Simulation summary

As measured, undoped Al2O3 (θ, C2/m) has a band gap of 7.4 eV.
Task: estimate the HSE06@PBE result for a neutral O vacancy defect (site 2 of 3) in θ-Al2O3 (60-atom supercell).
Answer: computed max. energy gap near E_F 4.496 eV and computed E_LUMO − E_HOMO 4.496 eV

Q: What does LAK give for ordered CsBr0.5Cl0.5 (11-20) (R-3m, No. 166) (film thickness 5.0 Å)?
A: The computed min. direct gap is 4.822 eV.

Q: What does PET-OMAD-S (machine-learned potential) give for P on the As site in ordered Cu2Sb0.5As0.5 (P4mm, No. 99) (1 out of 4)?
A: The substitutional energy is 0.1 eV.

Task: estimate the DFT (LDA) result for a neutral Mo-on-W antisite in WMoSe4 (C2/m) (24-atom cell, from the pure elements) (remark: doubtful: it includes the strain energy of another functional's geometry).
Answer: E_f -0.4 eV

Task: estimate the PET-MAD-S 1.6 (machine-learned potential) result for PdPtTe2 (R3m, No. 160).
Answer: formation energy per atom -0.3 eV atom⁻¹

Q: What does HSEsol give for Ti2CrN3 (Immm, No. 71)?
A: The maximum local spin moment is 2.228 μB.

Task: estimate the DFT-PBE result for B substituting for C in Zr2CN (R-3m) (25% B).
Answer: density of states within about 0.4 eV of the Fermi energy 0.257 states/eV per atom

Task: estimate the DFT-PBEsol result for ilmenite KSbO3 (10-11) (film thickness 13.6 Å).
Answer: surface formation energy 0.7 J/m^2

Task: estimate the DFT-PBEsol result for a neutral Sc vacancy defect (site 2 of 2) in YSc2AlN4 (R3m, No. 160) (supercell size: 32 atoms, reference: pure elements).
Answer: E_f 9.7 eV

Task: estimate the DFT-PBEsol result for Ni5Pd3Si2Ge6 (Pm, No. 6).
Answer: computed E_g 0.0 eV

Q: What does DFT (r2SCAN) give for B substituting for C (site 3 of 6) in TaSi5C6 (P3m1) (1 in 24)?
A: The substitutional energy is 2.0 eV.

Q: What does DFT-PBEsol give for a neutral interstitial B atom in Nb3In (Pm-3n, No. 223) (32-atom supercell)?
A: The maximum host-atom displacement is 0.280 Å.

Q: What does DFT (r2SCAN) give for AgBiAsI (11-20) (R3m, No. 160) (film thickness 10.4 Å) (remark: doubtful: the cells may differ in a second way, such as a distortion that only some of them made, so their differences needn't come from the stated change)?
A: The conduction band minimum below the vacuum level is 4.2 eV.

Task: estimate the DFT-PBE result for Hf2TiSi3C6 (P31m).
Answer: incompressibility 168 GPa

Task: estimate the HSE06@PBE result for Li2HfWO6 (R3).
Answer: computed max. energy gap near E_F 4.864 eV and computed E_LUMO − E_HOMO 4.864 eV

Q: What does DFT (LDA) give for WCrN2 (110) (I4mm, No. 107) (film thickness 3.9 Å) (remark: doubtful: the k-mesh, or the interpolation on it, may be too coarse)?
A: The density of states within about 0.2 eV of the Fermi energy is 0.488 states/eV per atom.

Q: What does PBE+D3(BJ)-ATM give for In2Ga2P3As (Cmm2, No. 35)?
A: The volume per atom is 24 Å³ per atom.

Q: What does PET-MAD-S 1.6 (machine-learned potential) give for Sn on the Hf site in HfTi2N3 (P-3m1, No. 164) (1 out of 4)?
A: The substitutional energy is 5.7 eV.

Q: What does DFT-PBE give for ScTlS2 (11-20) (P6_3/mmc, No. 194) (film thickness 3.8 Å)?
A: The mean nearest-neighbour distance is 2.618 Å, the slab thickness between the outermost nuclei is 2.315 Å and the shortest interatomic distance is 2.455 Å.

Q: What does DFT-PBEsol give for MnCoB4 (Pmm2)?
A: The volume per atom is 8 Å³ per atom.

Task: estimate the DFT-PBEsol result for Hf3WAl2C2 (P3m1, No. 156).
Answer: density of states within about 0.4 eV of the Fermi energy 0.349 states/eV per atom

Q: What does RPBE give for HfZr2TiO8 (I-4, No. 82)?
A: The computed max. energy gap near E_F is 3.431 eV and the computed E_LUMO − E_HOMO is 3.431 eV.

As measured, PbSeO3 (P21/m) has a density of 7 g/cm³ (monoclinic, 298 K) and a = 4.544, b = 5.514, c = 6.634 Å (single crystal, single-crystal X-ray diffraction, on the paper's own axes).
Task: estimate the DFT-PBEsol result for PbSeO3 (P21/m).
Answer: ρ 7.104 g/cc, mean nearest-neighbour distance 1.877 Å, lattice constant a 4.487 Å, cell length b 5.539 Å, unit-cell parameter c 6.561 Å and conventional unit cell angle β 106.6 °

Q: What does DFT-PBEsol give for IrPd (P4/mmm)?
A: The volume per atom is 14 Å³ per atom.